Simulation summary

Ir7Ti [Fm-3m], -2% isotropic strain within the (001) plane by GGA-PBEsol -> mean density of states in a window of roughly ±0.2 eV centred on EF 0.605 states/eV per atom, strain energy 24.33 meV per atom, average in-plane stress (σxx + σyy)/2 (tensile > 0) -14.26 GPa
CaS2 [I4/mcm] by GGA-PBEsol -> total (electronic + ionic) dielectric constant 11.2
NbVZrN3 [P3m1] by r²SCAN -> min. optical phonon freq. at Γ (imag. as negative) 122.9 cm⁻¹
PtZrSi2 [R-3m] by HSEsol -> mean density of states in a window of roughly ±0.2 eV centred on EF 0.147 states/eV per atom, G_VRH 68.15 GPa, modulus of elasticity (Hill average) 180.6 GPa, C11 318.5 GPa, C12 159.7 GPa, C13 122.2 GPa
Cr2GaC [C2/m] by r²SCAN -> magnetization M 1.05 μB/atom
Mo2WTaC4 [P2/m] by PET-OMat-S (machine-learned potential) (remark: without LO-TO splitting) -> highest Γ-point phonon frequency 668 cm⁻¹
Sc3Pt2Mg [P4/mmm] by MACE-MPA-0 (machine-learned potential) -> E_f -0.86 eV per atom
TiTaNb2 [Fm-3m], on the lattice of TiTaMo2 by LDA -> mean density of states in a window of roughly ±0.2 eV centred on EF 1.596 states/eV per atom, average vF 4.647 10⁵ m/s
BaScIn2 [P4/mmm] by r²SCAN -> density 5.833 g cm⁻³, mean nearest-neighbor separation 3.247 Å, unit-cell edge length a 3.814 Å, lattice constant c 8.059 Å, mean distance between the scandium site and the 8 closest atoms 3.113 Å
SnGeSi4 [I-4m2], shear strain of +1.2% between the [110] and [001] directions by PBE0 -> calculated direct band gap 1.522 eV
Zr2HfC3 [P3m1], +1.6% isotropic strain within the (0001) plane by r²SCAN -> V/N 16.5 Å3/atom
Bi3AgO6 [P2/m] by LDA -> calculated bandgap 0.59 eV
HfFe2Sn [Fm-3m] by PBEsol+DMFT -> largest persistent d-electron local moment in the paramagnet 0.179 Bohr magnetons, largest unscreened (instantaneous) d-shell local moment 1.679 Bohr magnetons, quasiparticle mass renormalisation 1.549
Ti2ZrLuP2 [I4mm], -1.5% isotropic strain within the (001) plane by r2SCAN+D3(BJ) -> mean density of states in a window of roughly ±0.2 eV centred on EF 0.627 states/eV per atom, strain energy 7.446 meV per atom, average in-plane stress (σxx + σyy)/2 (tensile > 0) -4.849 GPa
VTa2C [P63/mmc] by PET-OMat-S (machine-learned potential) -> E_f -0.26 eV per atom
SiO2 [Pna21] by HSEsol -> calculated direct band gap 7.568 eV [experiment: SiO2 (P42/mnm): optical gap 8.75 eV (single crystal, 290 K, optical absorption threshold)]